Computed values

DFT (PBEsol) gives copper on the arsenic site in beta-arsenic(III) telluride (1 in 14) a calculated largest Eg near the Fermi energy of 0.331 eV and a calculated energy of the lowest unoccupied state relative to the highest occupied state of 0.000 eV. In the lab, undoped As2Te3 (amorphous) shows an optical gap of 0.83 eV (298 K, Tauc gap). HSE06+D3(BJ) gives monoclinic Ge1 N1 O2 (Pm) a calculated largest Eg near the Fermi energy of 4.982 eV and a calculated energy of the lowest unoccupied state relative to the highest occupied state of 4.982 eV. HSE06 hybrid DFT predicts that Si substituting for As in Ga4P3As (I-42m) (1 in 4) has a calculated largest Eg near the Fermi energy of 1.785 eV and a calculated energy of the lowest unoccupied state relative to the highest occupied state of 0.000 eV. When GaP0.75As0.25 (alloy, F-43m) is measured, the band gap is 2.12 eV (300 K, indirect, single-crystal epitaxial film, optical measurement). HSE06+D3(BJ) gives a neutral tungsten-on-molybdenum antisite in hexagonal Mo1 S8 W3 (P-6m2) (48-atom cell) a calculated largest Eg near the Fermi energy of 1.357 eV and a calculated energy of the lowest unoccupied state relative to the highest occupied state of 1.357 eV. Experimentally, Mo0.25W0.75S2 (alloy, P63/mmc) has a band gap of 2.27 eV (1 layer, 300 K, scanning tunnelling spectroscopy). r2SCAN meta-GGA predicts that tantalum on the thorium site in monoclinic Li2 O4 Rb2 Th1 (C2/m) (16.7% Ta) has a calculated largest Eg near the Fermi energy of 4.237 eV and a calculated energy of the lowest unoccupied state relative to the highest occupied state of 0.000 eV. RS-DDH predicts that germanium on the niobium site in palmierite-type Ba₃Nb₂O₈ (1 in 4) (remark: doubtful: the run may have ended in a false, metastable or unconverged electronic or spin state) has a calculated largest Eg near the Fermi energy of 5.573 eV, a calculated energy of the lowest unoccupied state relative to the highest occupied state of 0.000 eV and a maximum local spin moment of 0.377 μ_B. LC-ωPBE gives monoclinic As3 Ga1 In5 P3 (Cm) a calculated largest Eg near the Fermi energy of 5.688 eV and a calculated energy of the lowest unoccupied state relative to the highest occupied state of 5.688 eV. HSE06 hybrid DFT predicts that KAuC2 (P4/mmm) has a calculated largest Eg near the Fermi energy of 2.863 eV and a calculated energy of the lowest unoccupied state relative to the highest occupied state of 2.863 eV. HSE06 hybrid DFT predicts that zinc on the indium site (next to 4 Sb) in orthorhombic As1 In5 P2 Sb2 (F222) (1 in 15) has a calculated largest Eg near the Fermi energy of 0.253 eV and a calculated energy of the lowest unoccupied state relative to the highest occupied state of 0.000 eV. r2SCAN meta-GGA predicts that a neutral zinc-site vacancy (site 1 of 2) in orthorhombic Cd1 Te4 Zn3 (Pmm2) (32-atom cell) has a calculated largest Eg near the Fermi energy of 1.612 eV and a calculated energy of the lowest unoccupied state relative to the highest occupied state of 0.000 eV. SOGGA11-X predicts that zinc on the copper site in 2H-copper(I) aluminate (P6₃/mmc) (1 in 8) has a calculated largest Eg near the Fermi energy of 1.976 eV, a total spin moment per cell of 1 μ_B and a maximum local spin moment of 0.216 μ_B. optB88-vdW predicts that boron on the aluminum site (site 2 of 4) in trigonal Al4 Ga1 In3 P8 (P3m1) (1 in 12) has a calculated largest Eg near the Fermi energy of 0.780 eV and a calculated energy of the lowest unoccupied state relative to the highest occupied state of 0.780 eV. EV93 gives sulfur on the fluorine site (site 2 of 3) in orthorhombic F7 Fr1 Y2 (Cmmm) (1 in 21) a calculated largest Eg near the Fermi energy of 4.520 eV and a calculated energy of the lowest unoccupied state relative to the highest occupied state of 1.100 eV. DSH gives Al substituting for Tl in Sr2TlSbO6 (R-3) (1 in 4) a calculated largest Eg near the Fermi energy of 3.570 eV and a calculated energy of the lowest unoccupied state relative to the highest occupied state of 3.570 eV. DFT (PBEsol) gives a neutral Rb vacancy (12-fold site) in Rb5H3Cl2 (C2/m) (30-atom cell) a calculated largest Eg near the Fermi energy of 3.186 eV and a calculated energy of the lowest unoccupied state relative to the highest occupied state of 0.000 eV. HSE06 hybrid DFT gives triclinic Ge2 Si2 Sn3 (P1) a calculated largest Eg near the Fermi energy of 0.286 eV and a calculated energy of the lowest unoccupied state relative to the highest occupied state of 0.286 eV.